Computed values

## monoclinic C₂H₂Cl₄ (P2₁/c, monoclinic), under 0.5 GPa pressure
GW (G0W0@r2SCAN) results
calculated VBM–CBM gap: 8.40 eV

## monoclinic ordered ZrPbS₃.₅Se₀.₅ (Cm, monoclinic), under 4 GPa pressure
MS0 results
calculated VBM–CBM gap: 0.00 eV

## Cd5S4Se (I4/m), -1% uniaxial strain along [001]
DFT-PBEsol results
calculated VBM–CBM gap: 0.00 eV

## tetragonal MoZr₂Si₂ (P4/mbm, tetragonal), applied [110]–[001] shear of +5.4%
vdW-DF-cx results
calculated VBM–CBM gap: 0.00 eV

## orthorhombic Cs₃SbO₄ (Imm2, orthorhombic)
DFT (LDA) results
calculated VBM–CBM gap: 2.63 eV

## monoclinic GaZnAgS₃ (Cm, monoclinic), under biaxial strain of -1% in the (001) plane
HLE17 results
calculated VBM–CBM gap: 1.66 eV

## tetragonal ordered Cs₀.₅Rb₀.₅MgBi (P4mm, tetragonal)
DD-r2SCANH results
calculated VBM–CBM gap: 1.28 eV

## monoclinic Y₅LaAs₆ (C2/m, monoclinic), under biaxial strain of +2% in the (010) plane
DFT (r2SCAN) results
calculated VBM–CBM gap: 0.00 eV

## monoclinic InFeY (C2/m, monoclinic), under 6 GPa pressure
hybrid DFT (HSE06) results
remark: doubtful: it relaxed to a cell whose proportions differ from the given one's by over 8%
calculated VBM–CBM gap: 0.00 eV

## trigonal ordered AgCl₀.₅I₀.₅ (P3m1, trigonal), uniaxial strain ∥ [112̄0]: +1.5%, transverse dimensions constant
hybrid DFT (HSE06) results
calculated VBM–CBM gap: 1.67 eV

## SnTeSe (P-3m1)
rev-vdW-DF2 results
calculated VBM–CBM gap: 0.00 eV

## tetragonal CoMnP₂ (P4/mmm, tetragonal), under 6 GPa pressure
DFT-PBEsol results
calculated VBM–CBM gap: 0.00 eV

## ZnCu2In2S5 (P1)
hybrid DFT (HSE06) results
calculated VBM–CBM gap: 0.99 eV

## tetragonal Na₅PO₄Te (P4/nmm, tetragonal), with the lattice vectors of Ag₅PO₄Te
HSEsol+SOC results
calculated VBM–CBM gap: 4.13 eV

## tetragonal MnBeS₂ (I4̄2d, tetragonal), under 1.5 GPa pressure
WC results
calculated VBM–CBM gap: 1.60 eV

## orthorhombic InPd₄Ni (Cmmm, orthorhombic), under 3 GPa pressure
HISS results
remark: doubtful: it relaxed to a cell whose proportions differ from the given one's by over 8%
calculated VBM–CBM gap: 0.00 eV

## hexagonal Pt₂Mo (P6/mmm, hexagonal)
DFT (LDA) results
calculated VBM–CBM gap: 0.00 eV

## tetragonal ordered HfGe₀.₅Si₀.₅O₄ (P4̄m2, tetragonal), under biaxial strain of +1.5% in the (001) plane
HSE06@PBE results
calculated VBM–CBM gap: 4.30 eV

## pyrite-type PbO2 (Pa-3), -1% biaxial strain in the (001) plane
mBEEF results
calculated VBM–CBM gap: 0.00 eV
observed: unstrained PbO2 (β, P42/mnm): optical gap 1.7 eV

## CrPt4Ni3 (I4/mmm)
DFT (r2SCAN) results
calculated VBM–CBM gap: 0.00 eV

## rhombohedral VCuF₆ (R3̄, rhombohedral)
TM results
calculated VBM–CBM gap: 0.32 eV

## tetradymite (Bi₂Te₂S) (R3̄m, rhombohedral), applied [11̄00]–[0001] shear of +4.5%
LAK results
calculated VBM–CBM gap: 0.75 eV
observed: unstrained Bi2Te2S (R-3m): band gap 0.22 eV (polycrystal, from the Seebeck coefficient against temperature)

## monoclinic K₄CuAgSbBi (Cm, monoclinic), uniaxial [001] strain of +1%
GLLB-SC results
calculated VBM–CBM gap: 2.42 eV

## orthorhombic ordered In₀.₈₇₅Ga₀.₁₂₅P₀.₂₅As₀.₇₅ (Pmm2, orthorhombic)
SCAN0 results
calculated VBM–CBM gap: 1.30 eV